Calculated properties

| formula | space group | case | measured | method | volume per atom [Å³ per atom] |
|---|---|---|---|---|---|
| arsenopyrite (iron arsenide sulfide) | - | - | volume 14.62 Å³/atom (diffraction) | WC | 14.2 |
| La3YO6 | P3m1 | -2% uniaxial strain along [1-100] | - | PBE | 16.0 |
| Zr4Co7Ge6 | Im-3m | (111) in-plane biaxial strain of +3.6% | - | SevenNet-0 (machine-learned potential) | 15.1 |
| CdGa2PbO6 | R-3 | at 3 GPa | - | r2SCAN | 13.0 |